Simulation summary

Formula & Space group & System & measured & Method & Remark & Result \\
\hline
CuAlSe2 & Pmn21 & - & - & LDA & - & density of states within about 0.4 eV of the Fermi level 0.048 states/eV per atom \\
tetragonal AlNi₁₂Si₃ & P4/mmm & - & - & r²SCAN & - & volume 11 Å³ per atom \\
SrEuAg4Sn4 & P4mm & - & - & r²SCAN & - & formation energy -0.4 eV per atom \\
tetragonal CuPdZr₂ & P4/mmm & - & - & TPSS & - & density of states within about 0.2 eV of the Fermi level 1.118 states/eV per atom; mean Fermi velocity 3.186 10⁵ m/s \\
NpNi2Si2 & I4/mmm & - & - & HISS & - & theoretical band gap 0.0 eV \\
orthorhombic AlGa₂N₃ & Cmc2₁ & [001] axis strained uniaxially by -3% & - & GGA-PBEsol & - & lattice constant a 9.533 Å; lattice constant b 5.502 Å; lattice constant c 4.973 Å; density 5.309 g/cm³; mean distance to the nearest neighbour 1.897 Å; shortest distance from N to its first shell of neighbours 1.876 Å \\
chalcopyrite cadmium silicon arsenide & - & - & band gap = 1.55 eV (chalcopyrite, at Γ) & HSE06 & - & theoretical band gap 1.5 eV \\
CdSnSeTe & - & sheet, +2% biaxial strain in its plane & - & r²SCAN & - & theoretical smallest direct gap 0.771 eV \\
orthorhombic palladium monosilicide & - & pressure: 3 GPa & PdSi (Pnma) at ambient pressure: volume = 14.51 Å³/atom (diffraction) & r²SCAN & - & volume 15 Å³ per atom \\
tetragonal CaFe₄Ge₄La & P4/mmm & - & - & vdW-DF2 & - & density of states within about 0.2 eV of the Fermi level 0.655 states/eV per atom; spin polarisation near the Fermi level 5.98 %; largest spin moment on one atom 2.313 μB \\
trigonal Ag₃As₂La & P3̄m1 & - & - & PET-MAD-S 1.6 (machine-learned potential) & - & volume 21 Å³ per atom \\
Cs3Na6SbAs2O12 & I222 & +3% shear strain between [010] and [001] & - & GGA-PBEsol & doubtful & hole mass (harmonic mean over directions) 2.147 m_e \\
HfCo4Ge3 & I4/mmm & - & - & r²SCAN & doubtful: it relaxed to a cell whose proportions differ from the given one's by over 8% & formation energy -0.2 eV per atom \\
orthorhombic Ge₃SSe₂ & Amm2 & - & - & r2SCAN+rVV10 & - & density of states within about 0.2 eV of the Fermi level 0.068 states/eV per atom \\
tetragonal Cu₂NbTi₃ & P4/mmm & - & - & GGA-PBEsol & - & formation energy 0.0 eV per atom \\
BaPbZr2O6 & Amm2 & - & - & SevenNet-l3i5 (machine-learned potential) & - & formation energy -2.8 eV per atom \\
rhombohedral B₂Ga₅InP₈ & R3m & [0001] axis strained uniaxially by +0.8% & - & r²SCAN & - & energy relative to the unstrained cell 0.749 meV/atom; uniaxial stress, positive in tension 1.619 GPa \\
monoclinic C₁₄H₂₄N₂NiO₁₅P₄ & C2/c & - & - & r2SCAN+rVV10 & - & largest spin moment on one atom 1.685 μB \\
tetragonal AuCs₂H₅ & I4mm & (001)-plane biaxial strain: -1% & - & GGA-PBEsol & - & hole mass (harmonic mean over directions) 1.194 m_e; energy relative to the unstrained cell 0.337 meV/atom; mean in-plane stress, positive in tension -0.175 GPa \\
tetragonal AlMn₂Pd₃ & P4mm & moments aligned ferromagnetically & - & WC & - & magnetic moment 1.3 μB per atom \\
orthorhombic HgPb₂S₄Sn & Cmmm & - & - & r²SCAN & - & density of states within about 0.2 eV of the Fermi level 0.152 states/eV per atom \\
trigonal OPb₂Zr₆ & P3̄m1 & - & - & r²SCAN & - & density of states within about 0.2 eV of the Fermi level 0.716 states/eV per atom \\
tetragonal Ag₂BaGe₂ & I4/mmm & - & - & HSE06 & - & theoretical band gap 0.0 eV \\
rhombohedral Bi₃S₄ & R3̄m & - & - & HSE06+D3(BJ) & - & theoretical band gap 0.0 eV \\
KTe3 & C2/m & - & - & GGA-PBEsol & - & density 4.458 g/cm³; mean distance to the nearest neighbour 3.006 Å; lattice constant a 16.12 Å; lattice constant b 5.816 Å; lattice constant c 6.725 Å; β of the conventional cell 94.37 ° \\
rhombohedral As₆Ga₄In₃Sb & R3m & - & - & HSE06 & doubtful: it includes the strain energy of another functional's geometry & formation energy -0.4 eV per atom \\
rhombohedral Ga₈Pt₆Si & R3̄ & - & - & HSE06 & - & volume 16 Å³ per atom \\
tetragonal Cu₃Pd₅ & P4/mmm & fixed Au₅Cu₃ cell & - & r²SCAN & - & theoretical band gap 0.0 eV \\
NaAg2AlF6 & Fm-3m & at 3 GPa & - & GLLB-SC & - & theoretical band gap 5.3 eV \\
D03 triiron aluminide & - & under uniaxial strain of -3.6% in the [111] direction, other dimensions fixed & - & GGA-PBEsol & - & orbital moment of the most magnetic element 0.046 μB; energy relative to the unstrained cell 20.08 meV/atom; uniaxial stress, positive in tension -16.25 GPa \\
monoclinic NiRu₃W₂ & Cm & biaxially strained by +2.4% in the (100) plane, cell otherwise fixed & - & HSE06 & - & theoretical band gap 0.0 eV \\
monoclinic As₃Ga₂K₂ & P2₁/c & under uniaxial strain of +2.25% in the [100] direction, other dimensions fixed & - & LDA & - & electron effective mass 0.12 electron masses \\